Calculated properties

Mg4Zn3O7 (R-3m), R-3m order with 43% unlike pairs / MACE-MPA-0 (machine-learned potential) / lowest optical phonon at the zone centre (negative if imaginary): 66.53 cm⁻¹
Ga4P3As (Amm2) / LDA / lowest optical phonon at the zone centre (negative if imaginary): 64.89 cm⁻¹
GeSnO3 (Amm2, orthorhombic) / SevenNet-l3i5 (machine-learned potential) / lowest optical phonon at the zone centre (negative if imaginary): -225.5 cm⁻¹
Ti2TaAlC2 (P63/mmc) / PET-OMat-S (machine-learned potential) / lowest optical phonon at the zone centre (negative if imaginary): 53.98 cm⁻¹
vanadium dioxide (Pmc21, orthorhombic), under biaxial strain of +1.5% in the (001) plane / GGA-PBE (remark: not the ground state) / volume: 11 Å³/atom; vs lab value: unstrained VO2 (P21/c): volume = 9.79 Å³/atom (diffraction)
SnO, sheet, +2% uniaxial strain in its plane, at right angles to a shortest lattice vector / WC / hole mass (harmonic mean over directions): 0.956 m_e / energy relative to the unstrained cell: 0.023 meV/atom / uniaxial stress, positive in tension: 0.090 N/m
In2AlP2As (P3m1), +3% biaxial strain in the (0001) plane, other dimensions held / GGA-PBE / mean electron effective mass: 0.04 m_e
Bi2Sb2STe5 (Pm) / HSE06@PBE / calculated band gap: 0.5 eV
half-Heusler TaFeSb (F-43m, cubic), -3% strain applied along the [110] axis / GLLB-SC (remark: doubtful) / mean electron effective mass: 0.37 m_e
Pd2Ni2AuIn5 (Pm, monoclinic) / GGA-PBEsol / lattice constant a: 5.381 Å / lattice constant b: 4.392 Å / lattice constant c: 7.705 Å / density: 10.04 g/cm³ / mean distance to the nearest neighbour: 2.653 Å / β of the conventional cell: 90.13 °
SnS2, sheet, +1.5% biaxial strain in its plane / PBE0@PBE / calculated band gap: 3.2 eV
ordered Ge2.5Si0.5N4 (Pm, monoclinic), +1% strain applied along the [010] axis / GGA-PBEsol / energy relative to the unstrained cell: 1.403 meV/atom / uniaxial stress, positive in tension: 3.771 GPa
NiClI, free-standing 2D crystal / HSE / largest spin moment on one atom: 1.530 μB
InGa2Al2As5 (Cm), -2% biaxial strain in the (001) plane / GGA-PBE / mean electron effective mass: 0.05 m_e
PdCoNi2 (F-43m) / AM05 / density of states within about 0.2 eV of the Fermi level: 1.471 states/eV per atom / mean Fermi velocity: 2.020 10⁵ m/s / spin polarisation near the Fermi level: -76.36 % / largest spin moment on one atom: 1.942 μB
In2Ga2P3As (Cm, monoclinic), in the In2Ga2P3Sb lattice / GGA-PBEsol (remark: without LO-TO splitting) / highest zone-center phonon frequency: 323 cm-1